Calculated properties

At the HSE06 level, monoclinic CdZn3Ga4Sb4Te4 in Cm shows a calculated E_gap of 1.4 eV.
According to HSE06+D3, 10H-SiC in P3m1 has a calculated E_gap of 3.3 eV. In experiments on SiC (6H, P63mc), the band gap is 2.86 eV (298 K, indirect).
According to HSE06, NaAlO2 in Pna21 has a calculated E_gap of 5.6 eV.
At the HSE06 level, tetragonal TiSn6O8 (titanium tin oxide) in I-4 shows a calculated E_gap of 2.6 eV.
At the HSE06 level, Gd4Cr4SiO20 in I41/a shows a calculated E_gap of 2.8 eV.
At the HSE06 level, tetragonal AgBe2AlTe4 (silver beryllium aluminum telluride) in I-4 shows a calculated E_gap of 2.3 eV.
According to HSE06, half-Heusler ZrIrAs has a calculated E_gap of 1.1 eV.
According to HSE06, monoclinic AgInW2O8 (silver indium tungsten oxide) in P2/c has a calculated E_gap of 3.9 eV. In the lab, AgInW2O8 (P2/c) shows a band gap of 3.12 eV (nanostructure, UV-vis diffuse reflectance).
At the r2SCAN+U level, tetragonal CsNiO2 (cesium nickel oxide) in I-42d shows a calculated E_gap of 1.7 eV.
According to HSE06, monoclinic Sr2ZnTeO6 in P21/c has a calculated E_gap of 3.5 eV. When Sr2ZnTeO6 (C2/m) is measured, the band gap is 4.14 eV (powder, 298 K, diffuse reflectance).
According to r2SCAN+rVV10, orthorhombic BaAuI (barium gold iodide) in Pnma has a calculated E_gap of 1.4 eV.
At the HSE06 level, Cu2Cd3Ge2S8 in P-4 shows a calculated E_gap of 2.0 eV.